Computed values

L12 NbIr3, Sc dopant on a Nb site (Sc_{Nb}), on 1 of 8 sublattice sites by OFR2 → average DOS within approximately ±0.4 eV of the Fermi level 0.489 states/eV per atom
In3Se2S2 (#160), P dopant on a S site (P_{S}) (site 1 of 2), on 1 of 8 sublattice sites by DFT (PBEsol) → average DOS within approximately ±0.4 eV of the Fermi level 0.260 states/eV per atom
TiPdSi (#62), In dopant on a Si site (In_{Si}), on 1 of 8 sublattice sites by HSE06 hybrid DFT (remark: doubtful: it includes the strain energy of another functional's geometry) → substitution energy E_sub 2.44 eV
TaO (#221), Sb dopant on a Ta site (Sb_{Ta}), on 1 of 12 sublattice sites by vdW-DF3-opt2 (remark: doubtful: it includes the strain energy of another functional's geometry) → substitution energy E_sub 3.96 eV
Y6AlSb2 (#189), neutral Y vacancy (V_{Y}) (11-fold site), relative to the pure elements, supercell of 27 atoms by DFT-LDA (remark: doubtful: it includes the strain energy of another functional's geometry) → E_form 1.99 eV
Mo3SnS7Te (#156) by N12 → average DOS within approximately ±0.4 eV of the Fermi level 0.103 states/eV per atom
Ga8TeSe7 (#1) by HSE06+D3(BJ) → calculated maximum bandgap in the neighbourhood of the Fermi energy 1.684 eV, calculated energy of the lowest unoccupied state relative to the highest occupied state 1.684 eV
Ba3Sr4O7 (#71), S dopant on an O site (S_{O}) (site 4 of 4), on 1 of 14 sublattice sites by DFT (PBEsol) → substitution energy E_sub 1.88 eV
YSc2N3 (#129) by HSE06 hybrid DFT → calculated E_g (direct) 0.987 eV
LaNiGe(100) slab (#129), d_slab = 8.4 Å by BLYP (remark: doubtful: it includes the strain energy of another functional's geometry) → surface energy γ 0.73 J m⁻²
MoRuGe, (11-20)-oriented slab, film thickness ~8 Å, plane indexed on the ordered lattice, Co replacing the outermost Ru atoms by DFT (PBEsol) → mean NN distance 2.448 Å, thickness t measured between outermost atomic centres 6.571 Å, nearest-neighbour separation between a substitutional atom and the host film 2.319 Å
Y3Pd2(100) slab (#127), d_slab = 7.7 Å by r2SCAN+D3(BJ) → workfunction 3.23 eV
Ta4AlGe (#97) by vdW-DF2 → average DOS within approximately ±0.4 eV of the Fermi level 0.628 states/eV per atom
TiPtS4 (#109) by r2SCAN meta-GGA → average DOS within approximately ±0.4 eV of the Fermi level 0.450 states/eV per atom
Pd6Sn2Si(10-10) slab (#189), d_slab = 6.0 Å by r2SCAN meta-GGA → surface energy γ 1.28 J m⁻²
alpha-NiMoO4 by r2SCAN+rVV10 → maximum local spin moment 1.656 μ_B; vs observed: ordered moment = 1.62 μB (for Ni, 1.5 K, neutron powder diffraction)
SrLaTi2O6 (I-42m) by v2-sregTM → average DOS within approximately ±0.4 eV of the Fermi level 0.293 states/eV per atom
Ti4Ni7AgAl4 (#215) by SevenNet-0 (machine-learned potential) → formation energy -0.56 eV per atom
In2Ga2S3Te (#156), neutral Ga antisite on the Te site (Ga_{Te}), relative to the pure elements, supercell of 32 atoms by DFT-LDA (remark: doubtful: it includes the strain energy of another functional's geometry) → E_form 1.97 eV
Ca4PdAg(101) slab (#124), d_slab = 9.5 Å by DFT-LDA → workfunction 3.03 eV
Zr3TiV6Ir2 (#160) by r2SCAN+SOC → average DOS within approximately ±0.4 eV of the Fermi level 0.757 states/eV per atom, alloy formation enthalpy from the R-3m parent compounds Zr2V3Ir and Ti2V3Ir 6.541 meV per atom
beta-Ge3N4, Ir dopant on a Ge site (Ir_{Ge}), on 1 of 18 sublattice sites by r2SCAN meta-GGA → calculated maximum bandgap in the neighbourhood of the Fermi energy 0.698 eV, calculated energy of the lowest unoccupied state relative to the highest occupied state 0.698 eV
Nb3VTe8, Sb substituting for Te (next to 2 Nb and 1 V) in a sheet, 12.5% Sb by DFT-LDA (remark: not the ground state) → average DOS within approximately ±0.4 eV of the Fermi level 0.704 states/eV per atom, spin polarization around the Fermi energy 3.98 %, total spin moment m_s of the cell 1.913 μ_B, maximum local spin moment 1.148 μ_B
WMoCrC3 (#156), neutral Cr vacancy (V_{Cr}), relative to the pure elements, supercell of 24 atoms by DFT (PBEsol) → E_form 5.91 eV